Relaxed structures from a DFT study of Rh on Zr's site in HfZrO4 (Cmmm)

They can include metastable forms and reference structures, such as a clean host or a free molecule. Learned potentials proposed many of the starting structures, and made any amorphous part.

A periodic cell (Hf12O48RhZr11, net moment 1 μB), relaxed in HSE06 with forces of up to 0.11 eV/Å left:
72
Lattice="6.855 -6.8707 0 -6.855 -6.8707 0 0 0 -9.7154" pbc="T T T"
Hf -6.83 -6.872 -9.707
O -4.736 -6.872 -9.66
O -2.118 -6.872 -9.654
Hf -0.021 -6.872 -9.705
O 2.093 -6.872 -9.713
O 4.764 -6.872 -9.714
O -0.017 -12.409 -8.1
Zr 0.001 -10.307 -8.099
O 3.429 -9.021 -8.1
O -3.426 -8.86 -8.1
O 0.021 -8.205 -8.099
Rh -3.426 -6.872 -8.1
Zr 3.429 -6.872 -8.099
O 0.02 -5.539 -8.099
O -3.426 -4.885 -8.1
O 3.429 -4.723 -8.1
Zr 0.002 -3.436 -8.099
O -0.017 -1.335 -8.1
Hf -3.426 -10.269 -6.479
O -1.334 -10.291 -6.481
O 1.338 -10.324 -6.482
Hf -6.83 -6.872 -6.494
O -4.733 -6.872 -6.546
O -2.116 -6.872 -6.54
Hf -0.021 -6.872 -6.492
O 2.093 -6.872 -6.486
O 4.766 -6.872 -6.486
Hf -3.426 -3.476 -6.479
O -1.334 -3.453 -6.481
O 1.338 -3.421 -6.482
O 0.021 -12.415 -4.868
Zr 0.002 -10.308 -4.862
O -3.428 -8.97 -4.851
O 3.43 -8.99 -4.878
O -0.016 -8.2 -4.866
Zr -3.424 -6.873 -4.891
Zr 3.429 -6.872 -4.868
O -0.016 -5.544 -4.867
O -3.427 -4.774 -4.851
O 3.43 -4.754 -4.878
Zr 0.003 -3.436 -4.861
O 0.021 -1.329 -4.868
O -1.332 -10.321 -3.243
O 1.336 -10.293 -3.242
Hf 3.429 -10.3 -3.242
Hf -6.839 -6.872 -3.243
O -4.754 -6.872 -3.241
O -2.097 -6.872 -3.243
Hf -0.013 -6.872 -3.242
O 2.095 -6.872 -3.242
O 4.763 -6.872 -3.242
O 1.335 -3.451 -3.241
O -1.332 -3.422 -3.243
Hf 3.429 -3.445 -3.242
O 0.019 -12.415 -1.617
Zr 0.001 -10.307 -1.623
O -3.424 -8.97 -1.633
O 3.428 -8.991 -1.606
O -0.017 -8.2 -1.617
Zr -3.428 -6.872 -1.594
Zr 3.429 -6.872 -1.616
O -0.018 -5.544 -1.616
O -3.424 -4.774 -1.633
O 3.428 -4.754 -1.606
Zr 0.001 -3.436 -1.623
O 0.019 -1.329 -1.617
Hf -3.426 -10.268 -0.005
O -1.334 -10.291 -0.002
O 1.337 -10.324 -0.003
Hf -3.426 -3.476 -0.005
O -1.334 -3.453 -0.002
O 1.337 -3.421 -0.003

A periodic cell (Hf12O48RhZr11, charge -1), relaxed in HSE06 with forces of up to 0.13 eV/Å left:
72
Lattice="6.855 -6.8707 0 -6.855 -6.8707 0 0 0 -9.7154" pbc="T T T"
Hf -3.426 -10.253 -9.699
Hf -6.813 -6.871 -9.708
O -4.757 -6.872 -9.697
O -2.094 -6.873 -9.698
Hf -0.04 -6.871 -9.706
Hf -3.426 -3.49 -9.699
O -0.018 -12.407 -8.1
Zr 0.001 -10.306 -8.099
O 3.429 -9.001 -8.1
O -3.426 -8.941 -8.1
O 0.021 -8.207 -8.1
Rh -3.426 -6.873 -8.099
Zr 3.43 -6.873 -8.099
O 0.019 -5.537 -8.101
O -3.425 -4.804 -8.101
O 3.43 -4.743 -8.1
Zr 0.002 -3.435 -8.099
O -0.017 -1.337 -8.1
Hf -3.426 -10.255 -6.499
O -1.329 -10.301 -6.478
O 1.332 -10.314 -6.477
Hf -6.813 -6.871 -6.491
O -4.757 -6.871 -6.503
O -2.094 -6.872 -6.502
Hf -0.037 -6.871 -6.49
O 2.091 -6.872 -6.484
O 4.768 -6.873 -6.484
Hf -3.426 -3.491 -6.498
O -1.329 -3.442 -6.478
O 1.331 -3.432 -6.478
O 0.009 -12.412 -4.863
Zr 0.001 -10.307 -4.863
O -3.427 -8.979 -4.851
O 3.429 -8.984 -4.872
O -0.006 -8.203 -4.862
Zr -3.425 -6.874 -4.912
Zr 3.43 -6.873 -4.871
O -0.007 -5.541 -4.862
O -3.426 -4.767 -4.851
O 3.43 -4.76 -4.873
Zr 0.002 -3.436 -4.863
O 0.01 -1.332 -4.863
O -1.331 -10.316 -3.242
O 1.335 -10.3 -3.242
Hf 3.43 -10.29 -3.243
Hf -6.832 -6.872 -3.242
O -4.76 -6.871 -3.242
O -2.091 -6.872 -3.242
Hf -0.02 -6.872 -3.241
O 2.093 -6.871 -3.243
O 4.765 -6.872 -3.242
Hf 3.429 -3.456 -3.242
O -1.331 -3.428 -3.242
O 1.334 -3.446 -3.242
O 0.01 -12.412 -1.621
Zr 0.002 -10.306 -1.622
O -3.426 -8.979 -1.633
O 3.427 -8.984 -1.612
O -0.005 -8.203 -1.622
Zr -3.427 -6.872 -1.574
Zr 3.428 -6.872 -1.613
O -0.007 -5.541 -1.621
O -3.425 -4.766 -1.633
O 3.429 -4.76 -1.611
Zr 0.002 -3.436 -1.621
O 0.01 -1.332 -1.621
O -1.328 -10.3 -0.007
O 1.331 -10.313 -0.006
O 2.091 -6.872 0.001
O 4.767 -6.873 0.001
O -1.329 -3.442 -0.006
O 1.331 -3.431 -0.006

A periodic cell (Hf12O48RhZr11, charge -2, net moment 1 μB), relaxed in HSE06:
72
Lattice="6.855 -6.8707 0 -6.855 -6.8707 0 0 0 -9.7154" pbc="T T T"
Hf -3.42 -10.259 -9.698
O 1.335 -10.317 -9.714
Hf -6.803 -6.872 -9.703
O 4.774 -6.872 -9.714
Hf -3.42 -3.485 -9.698
O 1.335 -3.427 -9.713
O -0.023 -12.406 -8.09
Zr 0.002 -10.307 -8.101
O -3.426 -8.994 -8.1
O 3.429 -8.985 -8.1
O 0.026 -8.209 -8.11
Rh -3.426 -6.872 -8.1
Zr 3.429 -6.872 -8.1
O 0.026 -5.535 -8.11
O -3.426 -4.751 -8.1
O 3.429 -4.759 -8.1
Zr 0.001 -3.437 -8.1
O -0.023 -1.338 -8.09
Hf -3.431 -10.259 -6.503
O -1.331 -10.298 -6.486
O 1.326 -10.32 -6.472
O -2.075 -6.872 -6.471
Hf -0.049 -6.872 -6.497
O 2.084 -6.872 -6.485
O 4.735 -6.872 -6.479
Hf 6.852 -6.872 -6.471
Hf -3.431 -3.485 -6.502
O -1.331 -3.446 -6.486
O 1.326 -3.424 -6.472
O -4.896 -6.872 -6.258
Zr -0.014 -10.311 -4.862
O -3.404 -8.991 -4.852
O 3.427 -8.98 -4.864
O 0.005 -8.204 -4.867
Zr -3.434 -6.872 -4.917
Zr 3.415 -6.872 -4.865
O 0.006 -5.54 -4.867
O -3.404 -4.753 -4.853
O 3.427 -4.764 -4.864
Zr -0.015 -3.434 -4.862
O -0.079 -12.396 -4.837
O -0.078 -1.349 -4.837
O 1.334 -10.324 -3.256
O 1.334 -3.42 -3.257
O -1.33 -10.291 -3.227
Hf 3.429 -10.292 -3.241
Hf -6.828 -6.872 -3.24
O -4.778 -6.872 -3.245
O -2.074 -6.872 -3.239
Hf -0.024 -6.872 -3.243
O 2.099 -6.872 -3.247
O 4.759 -6.872 -3.237
O -1.331 -3.454 -3.227
Hf 3.429 -3.452 -3.241
O -0.002 -12.41 -1.617
Zr 0.018 -10.304 -1.621
O -3.448 -8.99 -1.631
O 3.431 -8.98 -1.62
O 0.082 -8.219 -1.647
Zr -3.417 -6.872 -1.567
Zr 3.443 -6.872 -1.618
O 0.082 -5.525 -1.646
O -3.447 -4.753 -1.631
O 3.431 -4.764 -1.62
Zr 0.018 -3.44 -1.621
O -0.002 -1.334 -1.617
O -1.956 -6.872 -0.226
O -1.323 -10.295 -0.012
O -4.777 -6.872 -0.013
Hf 0.006 -6.872 -0.013
O 2.123 -6.872 -0.005
O -1.323 -3.449 -0.012

A periodic cell (Hf12O48RhZr11, charge -3, net moment 2 μB), relaxed in HSE06:
72
Lattice="6.855 -6.8707 0 -6.855 -6.8707 0 0 0 -9.7154" pbc="T T T"
Hf -3.425 -10.277 -9.696
Hf -3.425 -3.467 -9.695
O -0.036 -12.403 -8.1
Zr 0.002 -10.307 -8.101
O -3.426 -9.099 -8.1
O 3.429 -8.951 -8.1
O 0.039 -8.211 -8.1
Rh -3.426 -6.872 -8.099
Zr 3.429 -6.872 -8.1
O 0.039 -5.533 -8.1
O 3.429 -4.793 -8.1
O -3.426 -4.646 -8.1
Zr 0.001 -3.437 -8.1
O -0.036 -1.341 -8.1
Hf -3.426 -10.277 -6.505
O -1.323 -10.3 -6.478
O 1.326 -10.315 -6.477
Hf -6.845 -6.872 -6.478
Hf -0.008 -6.872 -6.479
O 2.113 -6.872 -6.474
O 4.745 -6.872 -6.475
Hf -3.426 -3.468 -6.505
O -1.324 -3.444 -6.478
O 1.327 -3.429 -6.477
O -4.901 -6.872 -6.266
O -1.952 -6.872 -6.269
Zr 0 -10.307 -4.86
O -3.425 -9.001 -4.856
Zr -3.425 -6.872 -4.932
Zr 3.429 -6.872 -4.856
O -3.425 -4.743 -4.856
Zr 0 -3.437 -4.861
O -0.077 -12.395 -4.843
O 3.43 -8.972 -4.846
O 0.078 -8.219 -4.843
O 0.078 -5.525 -4.843
O 3.43 -4.772 -4.846
O -0.077 -1.349 -4.843
O -1.331 -10.271 -3.241
O 1.334 -10.343 -3.243
Hf 3.429 -10.301 -3.241
Hf -6.819 -6.872 -3.243
O -4.786 -6.872 -3.243
O -2.066 -6.872 -3.242
Hf -0.033 -6.872 -3.24
O 2.099 -6.872 -3.243
O 4.759 -6.872 -3.24
O -1.331 -3.473 -3.241
O 1.334 -3.401 -3.243
Hf 3.429 -3.443 -3.241
O -0.075 -12.395 -1.641
Zr 0.003 -10.308 -1.623
O -3.427 -9 -1.628
O 3.428 -8.971 -1.637
O 0.08 -8.22 -1.641
Zr -3.426 -6.872 -1.552
Zr 3.428 -6.872 -1.627
O 0.08 -5.524 -1.641
O 3.428 -4.773 -1.637
O -3.427 -4.744 -1.627
Zr 0.003 -3.437 -1.623
O -0.074 -1.349 -1.641
O -4.899 -6.872 -0.215
O -1.951 -6.872 -0.218
O -1.324 -10.3 -0.007
O 1.327 -10.315 -0.006
Hf -6.844 -6.872 -0.005
Hf -0.007 -6.872 -0.006
O 2.112 -6.872 -0.009
O 4.746 -6.872 -0.01
O -1.323 -3.444 -0.007
O 1.327 -3.429 -0.006

A periodic cell (Hf12O48RhZr11, charge -4, net moment 1 μB), relaxed in HSE06 with forces of up to 0.18 eV/Å left:
72
Lattice="6.855 -6.8707 0 -6.855 -6.8707 0 0 0 -9.7154" pbc="T T T"
O 1.341 -10.319 -9.696
O 2.116 -6.862 -9.708
Hf -3.413 -3.526 -9.665
O 1.341 -3.465 -9.699
O -3.27 -9.096 -8.294
O -0.061 -12.395 -8.113
Zr -0.028 -10.304 -8.104
O 3.437 -8.974 -8.077
O 0.013 -8.207 -8.116
Zr 3.451 -6.883 -8.083
O 0.014 -5.542 -8.094
O 3.436 -4.786 -8.056
O -3.379 -4.683 -8.097
Zr -0.028 -3.451 -8.096
O -0.006 -1.349 -8.106
Rh -4.101 -7.53 -7.394
O 1.298 -10.292 -6.474
O -1.344 -10.236 -6.485
Hf -3.466 -10.08 -6.52
Hf -6.764 -6.851 -6.481
Hf -0.059 -6.891 -6.479
O 2.106 -6.888 -6.476
O 4.79 -6.882 -6.476
Hf -3.463 -3.56 -6.493
O 1.317 -3.462 -6.484
O -1.329 -3.429 -6.472
O -2.003 -6.87 -6.31
O -4.938 -6.163 -6.132
Zr -0.039 -10.319 -4.862
O 3.423 -8.972 -4.856
Zr -3.457 -6.88 -4.899
Zr 3.44 -6.859 -4.88
O 3.435 -4.753 -4.893
Zr -0.013 -3.447 -4.867
O 0.056 -1.335 -4.878
O -0.206 -12.385 -4.798
O 0.043 -8.219 -4.837
O 0.051 -5.529 -4.849
O -3.253 -4.723 -4.781
O -3.36 -8.993 -4.729
O 1.349 -10.351 -3.277
O 2.1 -6.876 -3.258
Hf 3.445 -3.495 -3.256
O 1.343 -3.436 -3.259
O -1.309 -10.286 -3.202
Hf -6.831 -6.868 -3.245
O -4.8 -6.867 -3.232
O -2.06 -6.882 -3.232
Hf -0.043 -6.874 -3.243
O 4.759 -6.933 -3.234
Hf -3.402 -3.42 -3.238
O -1.298 -3.404 -3.221
O 0.094 -5.519 -1.651
O 3.442 -4.839 -1.664
O -0.038 -12.405 -1.645
Zr 0.061 -10.309 -1.626
O -3.45 -9.054 -1.625
O 3.419 -8.989 -1.603
O 0.112 -8.224 -1.64
Zr 3.41 -6.934 -1.624
O -3.436 -4.757 -1.631
Zr 0.051 -3.431 -1.621
O -0.045 -1.348 -1.629
Zr -3.427 -6.922 -1.518
O -4.869 -6.879 -0.158
O -1.945 -6.858 -0.247
O -1.295 -10.364 -0.051
Hf -6.819 -6.864 -0.008
Hf -0.025 -6.864 -0.009
O 4.755 -6.879 -0.013
Hf 3.458 -3.549 -0.013
O -1.308 -3.446 -0.023

A periodic cell (Hf12O48RhZr11, charge -5), relaxed in HSE06:
72
Lattice="6.855 -6.8707 0 -6.855 -6.8707 0 0 0 -9.7154" pbc="T T T"
O 1.332 -10.326 -9.69
O 2.125 -6.875 -9.695
Hf -3.414 -3.523 -9.664
O 1.332 -3.451 -9.697
O -3.343 -9.061 -8.289
O -0.224 -1.381 -8.175
O -0.068 -12.398 -8.119
Zr -0.042 -10.317 -8.092
O 3.438 -8.97 -8.084
O 0.012 -8.21 -8.109
Zr 3.508 -6.871 -8.082
O 0.026 -5.541 -8.108
O 3.44 -4.771 -8.063
O -3.38 -4.679 -8.101
Zr -0.033 -3.43 -8.095
Rh -4.265 -7.558 -7.373
O 1.289 -10.28 -6.476
O -1.365 -10.224 -6.487
Hf -3.516 -10.031 -6.516
Hf -6.708 -6.919 -6.508
Hf 0.027 -6.877 -6.481
O 2.158 -6.872 -6.479
O 4.805 -6.892 -6.471
Hf -3.472 -3.568 -6.492
O 1.29 -3.531 -6.471
O -1.336 -3.449 -6.461
O -1.846 -6.745 -6.164
O -4.935 -6.107 -6.169
Zr -3.448 -6.893 -5.005
Zr -0.06 -10.332 -4.867
O 3.432 -8.97 -4.857
Zr 3.478 -6.848 -4.877
O 3.434 -4.749 -4.875
Zr -0.027 -3.472 -4.856
O 0.039 -1.358 -4.86
O -0.186 -12.395 -4.807
O 0.09 -8.237 -4.834
O 0.143 -5.527 -4.803
O -3.279 -4.711 -4.78
O -3.332 -8.994 -4.715
O 1.342 -10.354 -3.275
Hf -6.81 -6.868 -3.255
O -4.789 -6.868 -3.254
O 2.119 -6.894 -3.26
O -1.314 -10.291 -3.197
Hf 3.44 -10.289 -3.244
O -2.046 -6.896 -3.222
Hf -0.046 -6.894 -3.249
O 4.769 -6.92 -3.222
Hf 3.435 -3.494 -3.249
O -1.311 -3.435 -3.209
O 1.342 -3.414 -3.25
O 0.122 -5.529 -1.652
O 3.419 -4.828 -1.652
O -0.034 -12.404 -1.646
Zr 0.061 -10.315 -1.626
O -3.447 -9.046 -1.623
O 3.424 -8.987 -1.599
O 0.13 -8.234 -1.632
Zr 3.394 -6.926 -1.625
O -3.454 -4.754 -1.633
Zr 0.044 -3.441 -1.618
O -0.051 -1.356 -1.636
Zr -3.422 -6.917 -1.55
O -1.936 -6.861 -0.273
O -4.868 -6.889 -0.175
O -1.306 -10.343 -0.046
Hf -6.811 -6.876 -0.006
Hf -0.021 -6.862 -0.002
O 4.753 -6.835 -0.041
O -1.317 -3.496 -0.037
Hf 3.451 -3.526 -0.004

A periodic cell (Hf12O48RhZr11, charge +3, net moment 4 μB), relaxed in HSE06 with forces of up to 0.22 eV/Å left:
72
Lattice="6.855 -6.8707 0 -6.855 -6.8707 0 0 0 -9.7154" pbc="T T T"
O -1.358 -10.288 -9.701
Hf 0.066 -6.864 -9.705
Hf 6.79 -6.864 -9.705
O 1.362 -3.417 -9.7
O -4.686 -6.846 -9.51
O -2.166 -6.844 -9.514
O -0.021 -12.408 -8.099
Zr 0.02 -10.303 -8.1
O 3.429 -9.007 -8.1
O -3.426 -8.806 -8.1
O 0.008 -8.189 -8.1
Zr 3.429 -6.895 -8.1
Rh -3.426 -6.753 -8.1
O 0.024 -5.538 -8.1
O -3.426 -4.851 -8.1
O 3.429 -4.753 -8.1
Zr -0.017 -3.433 -8.099
O -0.005 -1.319 -8.1
O -4.686 -6.844 -6.686
O -2.166 -6.846 -6.689
O -1.358 -10.288 -6.499
O 1.338 -10.297 -6.476
Hf 3.43 -10.288 -6.457
Hf 0.068 -6.864 -6.495
O 2.106 -6.873 -6.476
O 4.752 -6.874 -6.476
Hf 6.791 -6.864 -6.495
O -1.335 -3.426 -6.476
O 1.361 -3.417 -6.499
Hf 3.429 -3.562 -6.401
O 0.049 -12.416 -4.878
Zr 0.001 -10.296 -4.861
O -3.425 -8.968 -4.898
O -0.061 -8.18 -4.877
O -0.046 -5.546 -4.878
O -3.425 -4.817 -4.892
Zr 0.003 -3.426 -4.862
O 0.064 -1.31 -4.877
O 3.428 -9.011 -4.85
Zr -3.429 -6.889 -4.835
Zr 3.43 -6.915 -4.837
O 3.428 -4.787 -4.827
Hf -0.002 -13.733 -3.242
Hf -3.426 -10.27 -3.242
O -1.34 -10.312 -3.242
O 1.336 -10.298 -3.242
O -4.722 -6.885 -3.242
O -2.129 -6.885 -3.242
Hf 0.005 -6.863 -3.242
O 2.088 -6.895 -3.242
O 4.77 -6.895 -3.242
Hf -3.426 -3.492 -3.242
O -1.333 -3.427 -3.242
O 1.343 -3.441 -3.242
O 3.43 -4.787 -1.657
O 0.049 -12.416 -1.606
Zr 0 -10.297 -1.622
O -3.426 -8.968 -1.587
O 3.43 -9.011 -1.634
O -0.061 -8.181 -1.607
Zr -3.423 -6.889 -1.648
Zr 3.428 -6.915 -1.647
O -0.046 -5.546 -1.606
O -3.427 -4.816 -1.593
Zr 0.002 -3.425 -1.623
O 0.064 -1.309 -1.607
Hf 3.429 -3.562 -0.083
O 1.338 -10.297 -0.008
Hf 3.429 -10.288 -0.027
O 2.106 -6.874 -0.008
O 4.752 -6.873 -0.008
O -1.335 -3.426 -0.008

A periodic cell (Hf12O48RhZr11, charge +3), relaxed in DD-RSH-CAM with forces of up to 0.19 eV/Å left:
72
Lattice="6.855 -6.8707 0 -6.855 -6.8707 0 0 0 -9.7154" pbc="T T T"
O -1.344 -10.291 -9.7
O 1.348 -10.343 -9.697
Hf 0.072 -6.879 -9.687
O 2.116 -6.879 -9.708
O 4.757 -6.878 -9.704
Hf 6.839 -6.88 -9.687
O -1.344 -3.465 -9.7
O 1.348 -3.412 -9.697
O -4.688 -6.882 -9.56
O -2.189 -6.88 -9.508
O -0.02 -12.423 -8.08
Zr -0.004 -10.315 -8.088
O 3.429 -9.044 -8.089
O -3.435 -8.712 -8.091
O 0.019 -8.206 -8.09
Rh -3.417 -6.879 -8.074
Zr 3.434 -6.878 -8.092
O 0.02 -5.551 -8.091
O -3.437 -5.046 -8.099
O 3.429 -4.712 -8.09
Zr -0.005 -3.443 -8.088
O -0.022 -1.336 -8.079
O -4.656 -6.879 -6.657
O -2.168 -6.875 -6.618
O -1.353 -10.284 -6.48
O 1.341 -10.331 -6.477
Hf 0.041 -6.878 -6.486
O 2.106 -6.878 -6.476
O 4.739 -6.878 -6.465
Hf 6.781 -6.879 -6.486
O -1.353 -3.475 -6.48
O 1.341 -3.426 -6.477
Hf 3.42 -10.267 -6.416
Hf 3.42 -3.488 -6.417
O 0.039 -12.432 -4.872
Zr -0.004 -10.311 -4.853
O -3.431 -8.952 -4.877
O -0.042 -8.194 -4.863
O -0.042 -5.563 -4.862
O -3.432 -4.803 -4.876
O 3.422 -4.752 -4.85
Zr -0.004 -3.447 -4.853
O 0.038 -1.326 -4.872
O 3.422 -9.003 -4.849
Zr -3.379 -6.877 -4.805
Zr 3.408 -6.877 -4.833
Hf -3.428 -10.278 -3.233
O -1.334 -10.321 -3.232
O 1.331 -10.306 -3.232
O -4.732 -6.879 -3.237
O -2.126 -6.878 -3.209
Hf 0 -6.879 -3.225
O 2.097 -6.878 -3.221
O 4.755 -6.878 -3.24
Hf -3.428 -3.478 -3.231
O 1.331 -3.451 -3.232
O -1.334 -3.437 -3.232
Hf -0.006 -0.008 -3.233
O 0.038 -12.434 -1.6
Zr -0.002 -10.322 -1.611
O -3.425 -8.958 -1.594
O 3.432 -9.004 -1.615
O -0.037 -8.196 -1.588
Zr -3.494 -6.878 -1.613
Zr 3.447 -6.879 -1.623
O -0.037 -5.561 -1.587
O -3.425 -4.8 -1.592
O 3.432 -4.753 -1.615
Zr -0.002 -3.436 -1.611
O 0.037 -1.324 -1.601
Hf 3.43 -10.271 -0.047
Hf 3.43 -3.487 -0.05

A periodic cell (Hf12O48RhZr11, charge +2, net moment 3 μB), relaxed in DD-RSH-CAM:
72
Lattice="6.855 -6.8707 0 -6.855 -6.8707 0 0 0 -9.7154" pbc="T T T"
Hf 0.011 -6.872 -9.699
Hf 6.84 -6.872 -9.699
O -4.705 -6.872 -9.564
O -2.148 -6.872 -9.57
O -0.017 -12.423 -8.08
Zr 0.003 -10.307 -8.106
O 3.428 -8.997 -8.112
O -3.426 -8.908 -8.115
O 0.019 -8.192 -8.081
Rh -3.424 -6.872 -8.123
Zr 3.423 -6.872 -8.136
O 0.019 -5.552 -8.081
O -3.426 -4.836 -8.115
O 3.428 -4.747 -8.112
Zr 0.003 -3.437 -8.106
O -0.017 -1.321 -8.08
O -4.685 -6.872 -6.698
O -2.171 -6.872 -6.694
Hf -3.426 -10.304 -6.499
O -1.331 -10.312 -6.484
O 1.334 -10.303 -6.482
Hf 0.156 -6.872 -6.489
O 2.131 -6.872 -6.477
O 4.725 -6.872 -6.481
Hf 6.699 -6.872 -6.486
Hf -3.426 -3.44 -6.499
O -1.331 -3.432 -6.484
O 1.333 -3.441 -6.482
O 0.05 -12.433 -4.88
Zr 0.001 -10.307 -4.869
O 3.43 -8.992 -4.87
O -3.422 -8.914 -4.914
O -0.053 -8.179 -4.881
O -0.053 -5.565 -4.881
O -3.422 -4.83 -4.914
O 3.43 -4.752 -4.87
Zr 0 -3.437 -4.869
O 0.05 -1.311 -4.88
Zr 3.433 -6.872 -4.829
Zr -3.415 -6.872 -4.663
O -1.331 -10.313 -3.251
O 1.334 -10.302 -3.254
O -1.331 -3.431 -3.251
O 1.334 -3.443 -3.254
Hf 3.428 -10.298 -3.24
O -4.733 -6.872 -3.192
O -2.113 -6.872 -3.182
Hf 0.015 -6.872 -3.228
O 2.096 -6.872 -3.245
O 4.764 -6.872 -3.242
Hf 6.851 -6.872 -3.23
Hf 3.429 -3.446 -3.24
O 0.037 -12.429 -1.61
Zr 0.004 -10.307 -1.623
O -3.429 -8.955 -1.626
O 3.43 -8.99 -1.638
O -0.03 -8.187 -1.609
Zr 3.428 -6.872 -1.622
O -0.03 -5.557 -1.609
O -3.429 -4.79 -1.626
O 3.43 -4.755 -1.638
Zr 0.004 -3.437 -1.623
O 0.037 -1.315 -1.61
Zr -3.429 -6.872 -1.51
Hf -3.426 -10.279 -0.011
O -1.327 -10.309 -0.01
O 1.33 -10.307 -0.008
O 2.096 -6.872 -0.004
O 4.76 -6.872 -0.005
Hf -3.426 -3.465 -0.011
O -1.327 -3.435 -0.01
O 1.33 -3.437 -0.008

A periodic cell (Hf12O48RhZr11, charge +1, net moment 2 μB), relaxed in DD-RSH-CAM with forces of up to 0.18 eV/Å left:
72
Lattice="6.855 -6.8707 0 -6.855 -6.8707 0 0 0 -9.7154" pbc="T T T"
Hf -6.848 -6.872 -9.702
Hf -0.004 -6.872 -9.701
O 2.099 -6.872 -9.714
O 4.76 -6.872 -9.713
O -4.701 -6.872 -9.61
O -2.152 -6.872 -9.608
O -0.023 -12.413 -8.1
Zr 0.002 -10.307 -8.101
O 3.429 -9.037 -8.099
O -3.426 -8.785 -8.1
O 0.025 -8.202 -8.099
Rh -3.426 -6.872 -8.1
Zr 3.429 -6.873 -8.1
O 0.026 -5.542 -8.099
O -3.426 -4.957 -8.1
O 3.429 -4.707 -8.1
Zr 0.001 -3.437 -8.1
O -0.022 -1.331 -8.1
O -4.7 -6.872 -6.591
O -2.151 -6.872 -6.59
Hf -3.426 -10.288 -6.461
O -1.334 -10.288 -6.484
O 1.337 -10.328 -6.484
Hf -6.848 -6.872 -6.498
Hf -0.004 -6.872 -6.498
O 2.099 -6.872 -6.486
O 4.759 -6.872 -6.486
Hf -3.426 -3.458 -6.461
O -1.334 -3.456 -6.484
O 1.337 -3.416 -6.484
O 0.03 -12.422 -4.871
Zr 0.002 -10.307 -4.863
O -3.426 -8.966 -4.855
O 3.429 -8.998 -4.882
O -0.026 -8.194 -4.871
Zr -3.425 -6.872 -4.878
Zr 3.429 -6.873 -4.864
O -0.026 -5.55 -4.871
O -3.426 -4.778 -4.855
O 3.429 -4.746 -4.881
Zr 0.002 -3.437 -4.863
O 0.03 -1.322 -4.871
Hf -3.426 -10.303 -3.241
O -1.328 -10.324 -3.242
O 1.332 -10.29 -3.241
Hf -6.843 -6.872 -3.241
O -4.738 -6.872 -3.241
O -2.114 -6.872 -3.243
Hf -0.009 -6.872 -3.242
O 2.101 -6.872 -3.242
O 4.757 -6.872 -3.242
O 1.332 -3.453 -3.242
Hf -3.426 -3.441 -3.242
O -1.328 -3.42 -3.242
O 0.029 -12.42 -1.613
Zr 0.001 -10.307 -1.62
O -3.426 -8.966 -1.629
O 3.429 -8.998 -1.603
O -0.027 -8.193 -1.613
Zr -3.427 -6.872 -1.606
Zr 3.43 -6.873 -1.619
O -0.027 -5.551 -1.613
O -3.426 -4.778 -1.629
O 3.429 -4.747 -1.603
Zr 0.001 -3.436 -1.62
O 0.029 -1.323 -1.613
Hf -3.426 -10.288 -0.024
O -1.335 -10.287 0
O 1.338 -10.327 -0.001
Hf -3.426 -3.458 -0.022
O -1.335 -3.457 0
O 1.338 -3.417 0

A periodic cell (Hf12O48RhZr11, net moment 1 μB), relaxed in DD-RSH-CAM with forces of up to 0.16 eV/Å left:
72
Lattice="6.855 -6.8707 0 -6.855 -6.8707 0 0 0 -9.7154" pbc="T T T"
Hf -6.829 -6.872 -9.705
O -4.726 -6.872 -9.656
O -2.128 -6.872 -9.652
Hf -0.023 -6.872 -9.704
O 2.097 -6.872 -9.713
O 4.76 -6.872 -9.713
O -0.016 -12.412 -8.1
Zr 0.001 -10.307 -8.099
O 3.429 -9.025 -8.1
O -3.426 -8.857 -8.1
O 0.019 -8.203 -8.099
Rh -3.426 -6.872 -8.1
Zr 3.429 -6.872 -8.099
O 0.019 -5.541 -8.099
O -3.426 -4.888 -8.1
O 3.429 -4.719 -8.1
Zr 0.002 -3.436 -8.099
O -0.016 -1.332 -8.1
Hf -3.426 -10.266 -6.481
O -1.33 -10.291 -6.481
O 1.333 -10.324 -6.482
Hf -6.829 -6.872 -6.495
O -4.724 -6.872 -6.548
O -2.126 -6.872 -6.543
Hf -0.022 -6.872 -6.493
O 2.098 -6.872 -6.486
O 4.761 -6.872 -6.486
Hf -3.426 -3.479 -6.481
O -1.329 -3.453 -6.481
O 1.333 -3.421 -6.482
O 0.02 -12.418 -4.868
Zr 0.002 -10.308 -4.862
O -3.427 -8.971 -4.853
O 3.43 -8.995 -4.879
O -0.016 -8.197 -4.867
Zr -3.425 -6.873 -4.889
Zr 3.429 -6.872 -4.869
O -0.017 -5.547 -4.867
O -3.427 -4.773 -4.853
O 3.43 -4.749 -4.879
Zr 0.002 -3.436 -4.862
O 0.021 -1.326 -4.868
O -1.328 -10.32 -3.243
O 1.331 -10.294 -3.242
Hf 3.429 -10.302 -3.242
Hf -6.839 -6.872 -3.243
O -4.751 -6.872 -3.241
O -2.101 -6.872 -3.243
Hf -0.012 -6.872 -3.242
O 2.101 -6.872 -3.242
O 4.757 -6.872 -3.242
O -1.328 -3.423 -3.242
O 1.331 -3.45 -3.242
Hf 3.429 -3.442 -3.242
O 0.019 -12.418 -1.616
Zr 0.001 -10.307 -1.623
O -3.425 -8.971 -1.631
O 3.428 -8.995 -1.605
O -0.017 -8.197 -1.616
Zr -3.427 -6.872 -1.596
Zr 3.429 -6.872 -1.615
O -0.017 -5.547 -1.616
O -3.425 -4.773 -1.631
O 3.429 -4.749 -1.605
Zr 0.001 -3.436 -1.622
O 0.02 -1.326 -1.617
Hf -3.426 -10.265 -0.003
O -1.329 -10.291 -0.002
O 1.332 -10.324 -0.003
Hf -3.426 -3.479 -0.003
O -1.329 -3.453 -0.002
O 1.332 -3.42 -0.003
